Q: What does r2SCAN meta-GGA give for CsLaCdTe3 [Cmcm]?
A: The volume per atom is 41.0 Å3/atom.
Experiment gives it a volume of 39.28 Å³/atom (293 K, diffraction).

Q: What does PBEsol+D3 give for rock-salt MgSe [Fm-3m] (+1.2% uniaxial strain along [001])?
A: The volume per atom is 20.4 Å3/atom.

Task: estimate the HSE06 hybrid DFT result for tetragonal AgBaGe [P4/nmm].
Answer: volume per atom 28.3 Å3/atom

Q: What does r2SCAN meta-GGA give for beta1-AlCu3 (under uniaxial strain of +1% in the [001] direction)?
A: The volume per atom is 12.1 Å3/atom.

Q: What does DFT (PBEsol) give for monoclinic Ba2GeSe6Si [C2]?
A: The volume per atom is 28.1 Å3/atom.

Q: What does MS-PBEl give for TiIrCoAl [F-43m] (at 16 GPa)?
A: The volume per atom is 12.6 Å3/atom.

Task: estimate the DFT (PBEsol) result for C54 Al2Ru (-3% biaxial strain parallel to (001)).
Answer: volume per atom 13.2 Å3/atom

Task: estimate the HSE06 hybrid DFT result for rhombohedral Co3CuNb2 [R-3m] (remark: doubtful: the cells may be in different spin or electronic states, so their differences needn't come from the stated change).
Answer: volume per atom 12.6 Å3/atom

Task: estimate the DFT (PBEsol) result for tetragonal Al2BaMg6 [P4/mmm].
Answer: volume per atom 24.7 Å3/atom

Task: estimate the optPBE-vdW result for trigonal As3Ga5InP3 [P3m1].
Answer: volume per atom 23.5 Å3/atom

Q: What does HSE06 hybrid DFT give for orthorhombic AsGa4PSb2 [Pmm2]?
A: The volume per atom is 25.1 Å3/atom.

Q: What does r2SCAN+D3(BJ)-ATM give for rhombohedral AsCO3 [R-3m]?
A: The volume per atom is 11.3 Å3/atom.